Computed values

Compound	Space group	System	Method	Remark	Static k value	measured
NaSrLaBr6	P3, trigonal	-	r²SCAN	-	10.0	-
Tl3BO3	P63/m, hexagonal	-	r²SCAN	-	13.0	-
chalcopyrite AgAlS2	-	+1% axial strain in the [001] direction	GGA-PBEsol	-	8.3	-
B1 AlN	-	ε_biax = -1% in the (110) plane	GGA-PBEsol	-	17.1	unstrained AlN (phase not stated): static permittivity 8.5 (ceramic, liquid-phase sintered)
SnS2	Fd-3m, cubic	under +1.8% shear between [001] and [110]	GGA-PBEsol	doubtful	13.7	unstrained SnS2 (P-3m1): static permittivity 17.8 (in the basal plane)
Y3BiO2S4	Cm, monoclinic	-	r²SCAN	-	39.5	-
BaCdOSe	P63mc, hexagonal	ε_biax = -0.75% in the (0001) plane	r2SCAN+D4	-	10.7	-
TiGeSi2O8	Immm, orthorhombic	ε_biax = +1.6% in the (001) plane	GGA-PBEsol	-	24.4	-
ordered Mg0.25Zn0.75S0.75Se0.25	Amm2, orthorhombic	ε_biax = -3% in the (001) plane	GGA-PBEsol	-	8.6	-
CsTlTe	P3m1, trigonal	-	r²SCAN	-	10.6	-
ZnAlGaO4	Imma	-	GGA-PBEsol	-	10.1	-
CaMg3Se4	Cm, monoclinic	-	r²SCAN	-	6.8	-
YScAl2N4	P2/m, monoclinic	-	GGA-PBEsol	doubtful	37.7	-
ilmenite-type MgSiO3	-	+0.75% axial strain in the [1-100] direction	GGA-PBEsol	-	9.8	unstrained MgSiO3 (phase not stated): static permittivity 6 (ceramic, at 1 MHz)
Rb3Sc3TeSe5	Cm, monoclinic	-	r²SCAN	-	13.9	-
Li4CaBi2	R-3m, rhombohedral	-	GGA-PBEsol	doubtful	21.6	-